| compound | space group | case | theory | remark | highest phonon wavenumber at q = 0 (without LO–TO splitting) [cm⁻¹] | measured |
|---|---|---|---|---|---|---|
| gallium selenide | - | nanosheet, +1.5% equibiaxial in-plane strain | PBEsol | without LO-TO splitting | 300 | - |
| sphalerite zinc telluride | - | - | PBE | without LO-TO splitting | 170 | highest zone-centre phonon 177 cm⁻¹ (zinc blende, single crystal, 300 K, off-resonance Raman) |
| hexagonal diamond (carbon) | - | - | PBE | without LO-TO splitting | 1295 | C (diamond, Fd-3m): highest zone-centre phonon 1332.3 cm⁻¹ (Raman) |
| Na2PO8F | P3 | - | WC | without LO-TO splitting | 1142 | - |
| AgIn intermetallic | Pm-3m | - | vdW-DF-C09 | without LO-TO splitting | 115 | - |
| ordered Ge0.75Si0.25 | R3m | +3.6% shear deformation between [0001] and [11-20] | PET-OMat-S (machine-learned potential) | without LO-TO splitting | 385 | - |
| ordered Sr0.5Ca0.5O | P-6m2 | - | PBEsol | without LO-TO splitting | 496 | - |
| CdI2-type titanium ditelluride | - | - | PBEsol | without LO-TO splitting | 277 | - |
| ordered ZnS0.25Se0.25Te0.5 | Pm | - | SevenNet-0 (machine-learned potential) | without LO-TO splitting | 235 | - |
| LiGaBr4 | Cmmm | on the lattice of LiAlBr4 | PBE+D3(BJ) | without LO-TO splitting | 367 | - |
| C54 RuAl2 | - | +2% [100] uniaxial strain, lateral dimensions fixed | r2SCAN | without LO-TO splitting | 462 | - |
| Cu2InAlO4 | P-3m1 | - | SevenNet-l3i5 (machine-learned potential) | without LO-TO splitting | 741 | - |
| Ga2AlP2N | P3m1 | - | PBE | without LO-TO splitting | 546 | - |
| ordered W0.5Mo0.5S2 | P-6m2 | - | PBE+D3(BJ) | without LO-TO splitting | 467 | - |
| ordered SrHf0.5Ti0.5O3 | I4/m | - | LDA | without LO-TO splitting | 839 | - |
| Pb2HfTiO6 | P4/mmm | - | SevenNet-0 (machine-learned potential) | without LO-TO splitting | 715 | - |